1. Pb2SnS2Te [P-3m1], at 6 GPa: r²SCAN (remark: without LO-TO splitting) ω_max(Γ) 241 cm⁻¹
2. NbAl₂C₂ [No. 166]: PET-OMAD-S (machine-learned potential) (remark: without LO-TO splitting) ω_max(Γ) 606 cm⁻¹
3. GaBNP [No. 156]: r²SCAN (remark: without LO-TO splitting) ω_max(Γ) 1046 cm⁻¹
4. Pt₇Ni [No. 225], +2% biaxial strain in the (001) plane: MEAM (force field) (remark: without LO-TO splitting) ω_max(Γ) 202 cm⁻¹
5. CaHN [No. 107]: GGA-PBEsol (remark: without LO-TO splitting) ω_max(Γ) 3278 cm⁻¹
6. KLiO [No. 216], on the lattice of LiAgO: r²SCAN (remark: without LO-TO splitting) ω_max(Γ) 444 cm⁻¹
7. CsAlS₂ [No. 15], +2.4% uniaxial strain along [010], other dimensions held: r²SCAN (remark: without LO-TO splitting) ω_max(Γ) 524 cm⁻¹
8. rutile-type ZrO2 [P42/mnm], at 4 GPa: PET-OMat-S (machine-learned potential) (remark: without LO-TO splitting) ω_max(Γ) 769 cm⁻¹; vs experimental value: ZrO2 (monoclinic, P21/c) at ambient pressure: highest zone-centre phonon = 757 cm⁻¹ (highest Raman-active mode, Raman spectroscopy)
9. MgPbSSe [No. 123]: DFT-LDA (remark: without LO-TO splitting) ω_max(Γ) 200 cm⁻¹
10. Sr₄Cd [No. 221]: DFT-LDA (remark: without LO-TO splitting) ω_max(Γ) 159 cm⁻¹
11. Ba₂GaNbO₆ [No. 225]: r²SCAN (remark: without LO-TO splitting) ω_max(Γ) 769 cm⁻¹
12. HgTe [F-43m], -1.5% biaxial strain in the (001) plane: BEEF-vdW (remark: without LO-TO splitting) ω_max(Γ) 95 cm⁻¹; vs experimental value: HgTe (zinc blende, F-43m): highest zone-centre phonon = 116 cm⁻¹ (film, 1.5 K, resonant Raman scattering)
13. InGaAlVAs₄ [No. 6], +0.8% uniaxial strain along [100]: r²SCAN (remark: without LO-TO splitting) ω_max(Γ) 345 cm⁻¹
14. Al₆P₅As [No. 25]: r²SCAN (remark: without LO-TO splitting) ω_max(Γ) 465 cm⁻¹
15. Al₃PAs₂ [No. 156]: PET-OMAD-S (machine-learned potential) (remark: without LO-TO splitting) ω_max(Γ) 424 cm⁻¹
16. Ba2AuO2Br [R-3m]: PET-OMAD-S (machine-learned potential) (remark: without LO-TO splitting) ω_max(Γ) 572 cm⁻¹
17. V4CrFe [P4/mmm], +2% biaxial strain in the (001) plane: BEEF-vdW (remark: without LO-TO splitting) ω_max(Γ) 326 cm⁻¹
18. CaIn2SnO6 [R3], at 6 GPa: HSE (remark: without LO-TO splitting) ω_max(Γ) 659 cm⁻¹
19. MoSeTe [No. 164]: r2SCAN+rVV10 (remark: without LO-TO splitting) ω_max(Γ) 286 cm⁻¹
20. Ca2CdAsSb [Cmc21], on the lattice of Ca2MgAsSb: GGA-PBEsol (remark: without LO-TO splitting) ω_max(Γ) 218 cm⁻¹
21. InGa4N5 [R3m]: r²SCAN (remark: without LO-TO splitting) ω_max(Γ) 737 cm⁻¹
22. LiPF₆ (lithium hexafluorophosphate) [No. 225]: PET-MAD-S 1.6 (machine-learned potential) (remark: without LO-TO splitting) ω_max(Γ) 819 cm⁻¹
23. TlAlPAs [No. 160]: SevenNet-l3i5 (machine-learned potential) (remark: without LO-TO splitting) ω_max(Γ) 421 cm⁻¹
24. MgZnSe2 [R3m]: PET-OMat-S (machine-learned potential) (remark: without LO-TO splitting) ω_max(Γ) 282 cm⁻¹